## magnesium gallium chloride (MgGaCl3) in No. 148
DD-RSH-CAM with spin-orbit coupling results
theoretical lowest direct band-to-band transition energy minus band gap in DD-RSH-CAM: 0.13 eV

## calcium zinc nitride (Ca2ZnN2) in No. 139
r2SCAN+rVV10 results
average volume per atom: 15.8 Å3/atom
lab value: volume 16.26 Å³/atom (diffraction)